Calculated properties

Formula  Symmetry  Case  observed  Method  Remark  Result
Ti2PbBaO6  Pmm2  +1% uniaxial deformation along [001]  -  PBEsol  -  strain energy per atom 0.153 meV per atom; uniaxial normal stress (compression negative) 0.495 GPa
Ti3NbSi2Ge2  Pmmm  -  -  PET-MAD-S 1.6 (machine-learned potential)  -  formation energy per atom -0.43 eV/atom
tetragonal lithium indium oxide  -  -  -  rSCAN  -  directionally averaged hole effective mass (harmonic mean) 0.968 m_0
BiK2CPO7  P21/m  +1.5% uniaxial deformation along [100]  -  HSE06@PBE  -  calculated minimum vertical band gap 5.390 eV
NbN  Fm-3m  at 7.5 GPa  -  WC  doubtful  mean density of states in a window of roughly ±0.2 eV centred on EF 0.439 states/eV per atom
ZnMg2Cl6  C2/m  +2% biaxial strain parallel to (100)  -  PBE+D3(BJ)  -  a-axis length 6.183 Å; b lattice parameter 10.99 Å; lattice parameter c 6.327 Å; ρ_calc 2.690 g/cm^3; mean nearest-neighbour distance 2.479 Å; d_min(Mg–first shell) 2.489 Å
SnRuSr2O6  C2/m  +0.5% uniaxial deformation along [100]  -  PBEsol  -  mean density of states in a window of roughly ±0.2 eV centred on EF 0.490 states/eV per atom; DOS spin polarization near EF -99.24 %; highest spin magnetic moment among all atomic sites 1.371 μ_B; strain energy per atom 0.155 meV per atom; uniaxial normal stress (compression negative) 0.888 GPa
Pd6Ge2Si  P-62m  +3.6% biaxial strain parallel to (0001)  -  WC  -  mean density of states in a window of roughly ±0.2 eV centred on EF 0.267 states/eV per atom
PtSi5C5Sn  P3m1  +2.4% strain along [1-100], no Poisson relaxation  -  PBE  -  mean density of states in a window of roughly ±0.4 eV centred on EF 0.120 states/eV per atom
Mo3NbS8  P-6m2  -1.5% biaxial strain parallel to (0001)  -  GFN1-xTB (tight binding)  doubtful: it relaxed to a cell whose proportions differ from the given one's by over 8%  cell volume per atom 16.9 Å³ per atom
RhCuAl4  I422  -  -  PET-OMat-S (machine-learned potential)  -  elastic tensor component C11 126.0 GPa; elastic tensor component C12 127.9 GPa; elastic tensor component C13 66.19 GPa; elastic tensor component C33 145.6 GPa; elastic tensor component C44 22.84 GPa
Ga3PAs2  P3m1  -3% uniaxial deformation along [1-100]  -  LDA  -  calculated minimum vertical band gap 0.569 eV
TiNb3Co8  P-4m2  -  -  MACE-MPA-0 (machine-learned potential)  -  cell volume per atom 12.7 Å³ per atom
PbWO4  I41/amd  -  -  r2SCAN  -  lowest zone-center optical phonon frequency (negative if imaginary) 46.50 cm⁻¹
Mg2PCl  R3m  -  -  MACE-MPA-0 (machine-learned potential)  -  cell volume per atom 25.4 Å³ per atom
Al2GaAsSb2  Imm2  -  -  PBEsol  -  longest center-to-vertex distance in the Sb coordination polyhedron 2.671 Å
AlGa5As6  P3m1  -  -  PET-OMAD-S (machine-learned potential)  -  cell volume per atom 22.8 Å³ per atom
WMoO6  P4mm  -  -  HSE03  -  calculated VBM–CBM gap 0.99 eV
Ag3YC  Pm-3m  -  -  MACE-MPA-0 (machine-learned potential)  -  incompressibility 76 GPa
gray selenium (Se)  -  -  smallest direct gap 1.95 eV (at an unstated temperature)  PBE+D3  -  calculated minimum vertical band gap 0.702 eV
rhombohedral FeF3  R-3c  -1.5% biaxial strain in the (0001) plane  unstrained FeF3 (rhombohedral, R-3c): ordered moment 4.45 μB (for Fe, neutron diffraction)  PBE+U  -  highest spin magnetic moment among all atomic sites 4.470 μ_B
Ti2WHf2C5  R3m  +2.25% uniaxial deformation along [1-100]  -  PBE  -  cell volume per atom 11.3 Å³ per atom
Nb3TaN4  R-3m  pressurized to 3 GPa  -  r2SCAN  -  cell volume per atom 10.6 Å³ per atom
cobalt ditelluride (CoTe2)  -  freestanding sheet  -  MS2  -  electron work function 5.38 eV
CeCdCuO4  I4mm  +1.5% uniaxial strain along [110]  -  LAK  -  mean density of states in a window of roughly ±0.2 eV centred on EF 0.109 states/eV per atom
MnBaS3  P63/mmc  -  -  LDA  doubtful: it includes the strain energy of another functional's geometry  formation energy per atom -1.42 eV/atom
Pb2Zn3Ag3  Pmm2  constrained to the Ag3Zn3Sn2 lattice  -  PBE  -  mean density of states in a window of roughly ±0.2 eV centred on EF 0.321 states/eV per atom
NiPtFe  P3m1  +1.6% biaxial strain parallel to (11-20)  -  MACE-MPA-0 (machine-learned potential)  -  strain energy per atom 6.958 meV per atom; direction-averaged in-plane stress σip (positive for tension) 5.211 GPa
β-silicon nitride  -  -  volume 10.39 Å³/atom (200 K, diffraction)  r2SCAN  -  cell volume per atom 10.4 Å³ per atom
Zr2CN  Fmmm  -  -  PBE  -  formation energy per atom -1.52 eV/atom
Cr7Tm3Si2  P63/mmc  -  -  PBE  -  a-axis length 5.133 Å; lattice parameter c 16.25 Å
V4CN3  Pm-3m  -  -  PBE  -  mean density of states in a window of roughly ±0.2 eV centred on EF 0.748 states/eV per atom